First-principles data

Q: What does BEEF-vdW give for B-site Al in Mn₂Co₂₁B₆ in Fm3̄m, #225 (1 of 6 replaced)?
A: The electronic DOS in a window of about ±0.4 eV centered on the Fermi energy is 1.163 states/eV per atom, the spin polarisation near the Fermi level is -42.37 %, the M_tot per cell is 30.35 μ_B and the largest single-site spin moment (m_max) is 3.140 μ_B.

Q: What does PBEsol give for Ir substituting for Al in A15 Nb3Al in Pm-3n (1 in 8)?
A: The electronic DOS in a window of about ±0.4 eV centered on the Fermi energy is 1.120 states/eV per atom.

Task: estimate the r2SCAN result for W-site Sb (site 1 of 3) in TaW₃S₅Se₃ in P3m1, #156 (1 of 9 replaced).
Answer: electronic DOS in a window of about ±0.4 eV centered on the Fermi energy 0.260 states/eV per atom

Task: estimate the HSE06 result for Zn-site Au in Ca₃Mg₇Zn₂ in R3̄m, #166 (1 of 8 replaced).
Answer: electronic DOS in a window of about ±0.4 eV centered on the Fermi energy 0.489 states/eV per atom

Task: estimate the PBEsol result for neutral antisite Pd on the Cu sublattice in Hf₄PdCu in Cmmm, #65 (36-atom supercell).
Answer: electronic DOS in a window of about ±0.4 eV centered on the Fermi energy 0.636 states/eV per atom

Task: estimate the r2SCAN result for a neutral Ir vacancy in SrTaIr in P4/nmm (24-atom cell).
Answer: electronic DOS in a window of about ±0.4 eV centered on the Fermi energy 0.740 states/eV per atom

Q: What does r2SCAN+rVV10 give for Al-site Tl in Pd₃Ag₂Al in C2/m, #12 (1 of 6 replaced)?
A: The electronic DOS in a window of about ±0.4 eV centered on the Fermi energy is 0.255 states/eV per atom.

Q: What does SCAN+rVV10 give for Hf-site W (site 3 of 3) in Hf₃NbMo₂N₆ in R3, #146 (1 of 12 replaced)?
A: The electronic DOS in a window of about ±0.4 eV centered on the Fermi energy is 0.242 states/eV per atom.

Q: What does HSE06 give for a neutral vacancy on the As sublattice in ScNi₄As₂ in P4₂/mnm, #136 (28-atom supercell)?
A: The electronic DOS in a window of about ±0.4 eV centered on the Fermi energy is 0.489 states/eV per atom.

Task: estimate the r2SCAN+SOC result for Sn substituting for Ru in Ti4RuAlN2 in P-6m2 (1 in 4).
Answer: electronic DOS in a window of about ±0.4 eV centered on the Fermi energy 0.504 states/eV per atom

Task: estimate the PBEsol result for Ge substituting for Ga in Ti2Ni4CdGa in P4/mmm (1 in 4).
Answer: electronic DOS in a window of about ±0.4 eV centered on the Fermi energy 1.040 states/eV per atom

Task: estimate the HISS result for Ru₃Pt₅ in P4/mmm, #123.
Answer: electronic DOS in a window of about ±0.4 eV centered on the Fermi energy 0.781 states/eV per atom

Q: What does optB88-vdW give for half-Heusler MnPtSn?
A: The electronic DOS in a window of about ±0.4 eV centered on the Fermi energy is 0.627 states/eV per atom, the spin polarisation near the Fermi level is -18.52 % and the largest single-site spin moment (m_max) is 3.685 μ_B.
In experiments on it, the ordered moment is 3.52 μB (cubic half-Heusler, for Mn, 2 K, powder neutron diffraction).

Task: estimate the r2SCAN+D3(BJ) result for S-site Te (site 2 of 3) in PdNb₂S₆ in C2/m, #12 (1 of 18 replaced).
Answer: electronic DOS in a window of about ±0.4 eV centered on the Fermi energy 0.144 states/eV per atom

Q: What does r2SCAN+D3(BJ) give for Mo₃ReS₆Se₂ in Pmm2, #25 (remark: doubtful: a reported test of magnetic order or of stability may not show what is said of it)?
A: The electronic DOS in a window of about ±0.4 eV centered on the Fermi energy is 0.264 states/eV per atom.

Task: estimate the r2SCAN result for Zr₃Ta₄C₇ in P1, #1.
Answer: electronic DOS in a window of about ±0.4 eV centered on the Fermi energy 0.258 states/eV per atom